Formula  Space group  System  measured  Functional  Remark  Result
ClNa3O  Pm-3m, #221  ε_biax = +1.5% in the (001) plane  unstrained ClNa3O (Pm-3m): volume 18.18 Å³/atom (diffraction)  DFT (PBEsol)  -  volume 18.5 Å³/atom
AlAs2In2Sb  I-4m2, #119  -  -  DFT (r2SCAN)  -  electron effective mass 0.04 m_e
zinc-blende aluminum arsenide  F-43m, #216  +3% [001] uniaxial strain  unstrained AlAs (F-43m): smallest direct gap 3.1 eV (300 K, at Gamma)  LAK  -  calculated smallest direct gap 2.671 eV
gray tin (tin)  -  ε_biax = -1.5% in the (001) plane  -  MACE-MPA-0 (machine-learned potential)  -  energy relative to the unstrained cell 2.153 meV/atom; mean in-plane stress, positive in tension -0.648 GPa
Al2NP  R3m, #160  -  -  DFT (PBEsol)  -  shear modulus (Hill average) 53.83 GPa; Young's modulus (Hill average) 139.3 GPa; elastic constant C11 180.3 GPa; elastic constant C12 63.34 GPa; elastic constant C13 68.59 GPa; elastic constant C33 272.0 GPa
ZrSc3Ru4  Im-3m  -  -  PET-OMAD-S (machine-learned potential)  -  bulk modulus 151 GPa
L12 Pt3Sn  Pm-3m, #221  pressure: 6 GPa  -  PET-OMAD-S (machine-learned potential)  without LO-TO splitting  highest zone-center phonon 185 cm-1
WMoGe2Si2  P4/mmm  -  -  DFT (PBEsol)  -  lattice constant a 3.247 Å; lattice constant c 8.008 Å; density 9.463 g/cm³; mean distance to the nearest neighbour 2.623 Å
rock-salt lead selenide  -  -  smallest direct gap 0.29 eV (rocksalt, 300 K)  HSE06@PBE  -  calculated smallest direct gap 0.571 eV
zinc-blende BeS  F-43m  -  -  PBEsol on HSE06 bands with spin–orbit coupling  -  electron mobility at 300 K (mean over directions) 571.3 cm²/(V s); hole mobility at 300 K (mean over directions) 152.3 cm²/(V s)
cubic rhenium trioxide  Pm-3m, #221  pressure: 15 GPa  -  revPBE  -  density of states within about 0.2 eV of the Fermi level 0.205 states/eV per atom; mean Fermi velocity 9.133 10⁵ m/s
Nb3Ta2  R-3m, #166  -  Nb0.6Ta0.4 (alloy, Im-3m): Debye temperature 260 K  PET-OMat-S (machine-learned potential)  -  elastic constant C44 29.93 GPa; Poisson's ratio (Hill average) 0.444; longitudinal speed of sound in a polycrystal 4.161 km/s; transverse speed of sound in a polycrystal 1.324 km/s; elastic Debye temperature 170.3 K
rock-salt lanthanum monotelluride  -  ε_biax = -1.5% in the (111) plane  unstrained LaTe (NaCl type, Fm-3m): resistivity 50 μΩ cm  DFT (PBEsol)  -  resistivity at 300 K 22.0 μΩ cm
beryllium  P63/mmc, #194  ε_biax = +0.75% in the (10-10) plane  unstrained Be (P63/mmc): volume 8.11 Å³/atom (diffraction)  DFT (PBE)  -  volume 8.0 Å³/atom
rock-salt sodium iodide  -  pressure: 1 GPa  NaI (Fm-3m) at ambient pressure: Poisson's ratio 0.27 (polycrystal, 298 K), longitudinal speed of sound 2.72 km/s (298 K); NaI (NaCl structure, Fm-3m) at ambient pressure: transverse speed of sound 1.518 km/s (polycrystal, derived from elastic constants and density, VRH average), Debye temperature 167.5 K (0 K, from elastic constants, low-temperature limit); NaI (cubic, Fm-3m) at ambient pressure: C44 7.36 GPa (single crystal, 298 K)  DFT (PBEsol)  -  elastic constant C44 7.16 GPa; Poisson's ratio (Hill average) 0.291; longitudinal speed of sound in a polycrystal 3.026 km/s; transverse speed of sound in a polycrystal 1.643 km/s; elastic Debye temperature 173.6 K
PtIn2  Fm-3m  -  -  DFT (PBE)  -  density of states within about 0.2 eV of the Fermi level 0.375 states/eV per atom; mean Fermi velocity 11.45 10⁵ m/s